MoZrC2 (P3m1)
functional: r2SCAN
formation enthalpy: -0.13 eV per atom

InSc2GaN4 (I4/mmm, No. 139)
functional: PBEsol
mean atomic volume: 11.2 Å³ per atom

HfTi2SiO8 (Pmmm), at 7.5 GPa
functional: r2SCAN
hole effective mass (harmonic mean over directions): 2.156 m_0

In4Ga4P5As3 (Cm), +0.8% uniaxial strain along [010]
functional: SevenNet-l3i5 (machine-learned potential)
mean atomic volume: 24.7 Å³ per atom

ordered ZnS0.2Te0.8 (I4/mmm, No. 139)
functional: PBE
computed band-gap energy: 0.00 eV

NiAu3 (Pm-3m, No. 221), in the unit cell of Pt3Ni
functional: LDA
remark: doubtful
magnetic moment per atom: 0.00 μB/atom

Mo2Sn2SSe7 (P3m1, No. 156)
functional: PBEsol
remark: doubtful: it includes the strain energy of another functional's geometry
formation enthalpy: -0.26 eV per atom

delta′-Ti2N, biaxially strained by -0.8% in the (001) plane
functional: GFN1-xTB (tight binding)
strain energy: 0.917 meV per atom
average in-plane stress (tensile positive): -1.825 GPa

Al2NP (P-4m2, No. 115), biaxially strained by +1.6% in the (110) plane
functional: PET-OMAD-S (machine-learned potential)
wavenumber of the lowest-lying optical phonon at the Brillouin zone centre (negative if imaginary): 210.1 cm^-1

Y2BiP3 (P-6m2), on the lattice of Y2TlP3
functional: PBE
remark: doubtful
mean density of states in a window of roughly ±0.2 eV centred on E_F: 0.109 states/eV per atom

MnPdBO4 (Pnma, No. 62)
functional: r2SCAN
maximum spin magnetic moment on a single atom: 3.940 Bohr magnetons

Ag2TaNbO6 (R3), +3% biaxial strain in the (0001) plane, other dimensions held
functional: HSE06
computed band-gap energy: 3.70 eV

Zr3Ge3N8 (R3, No. 146)
functional: SevenNet-0 (machine-learned potential)
formation enthalpy: -0.62 eV per atom

InNO4 (P3221), -3% uniaxial strain along [11-20]
functional: HSE06@PBE
computed band-gap energy: 3.37 eV

Al2YLaO6 (Pm, No. 6)
functional: PBE
mean atomic volume: 12.7 Å³ per atom

B1 HfN
functional: LDA
incompressibility: 306 GPa
expt.: bulk modulus = 306 GPa (rock salt, from single-crystal elastic constants)

demicheleite-(I) (BiSI)
functional: r2SCAN+D4
computed minimum vertical band gap: 2.201 eV
expt.: smallest direct gap = 1.63 eV (room-temperature photoluminescence peak)

NbSrO2S (P4/mmm, No. 123)
functional: rSCAN
remark: doubtful: it includes the strain energy of another functional's geometry
formation enthalpy: -2.52 eV per atom

WZr4C5 (R-3m, No. 166), -1.5% axial strain in the [0001] direction
functional: MACE-MPA-0 (machine-learned potential)
mean atomic volume: 12.5 Å³ per atom

SnAgN (P63mc, No. 186)
functional: PBE+D2
remark: doubtful: it includes the strain energy of another functional's geometry
formation enthalpy: 0.29 eV per atom

TaWGe2Si2 (P4/mmm, No. 123)
functional: PBEsol
wavenumber of the lowest-lying optical phonon at the Brillouin zone centre (negative if imaginary): 128.3 cm^-1

CaOsO3 (I4/mcm), +0.75% uniaxial strain along [110]
functional: PBE
mean density of states in a window of roughly ±0.2 eV centred on E_F: 0.555 states/eV per atom
strain energy: 0.278 meV per atom
uniaxial stress (+ tensile, − compressive): 1.367 GPa

Bi3AlSc2 (P-6m2, No. 187)
functional: BLYP
remark: doubtful: it includes the strain energy of another functional's geometry
formation enthalpy: -0.33 eV per atom

Cd2F3Cl (R3m, No. 160), external pressure of 2 GPa
functional: GLLB-SC
computed minimum vertical band gap: 5.050 eV

Ba3CrAs3 (Cmce)
functional: PBE
formation enthalpy: -0.86 eV per atom

Mg2ZnO3 (P-3m1)
functional: PBEsol
conduction-band effective mass: 0.31 m_0

HfSi2 (P6/mmm, No. 191)
functional: PBE
remark: doubtful: it includes the strain energy of another functional's geometry
relative total energy (Cmcm phase taken as zero): 407.1 meV per atom

Cd7MgS6Se2 (P3m1, No. 156)
functional: LDA
computed minimum vertical band gap: 0.536 eV

Ga4NP3 (P-4m2, No. 115)
functional: GFN1-xTB (tight binding)
remark: without LO-TO splitting
highest Γ-point phonon frequency: 385 cm^-1

ordered Sn0.0625Ge0.1875Si0.75 (Cm, No. 8), biaxially strained by +1.6% in the (100) plane
functional: PET-MAD-S 1.6 (machine-learned potential)
mean atomic volume: 21.9 Å³ per atom

CrRuCN (P-6m2, No. 187), in the unit cell of RuMoCN
functional: PBEsol
remark: doubtful
computed band-gap energy: 0.00 eV

NaCuBr2 (R-3m)
functional: PBEsol
mean atomic volume: 21.7 Å³ per atom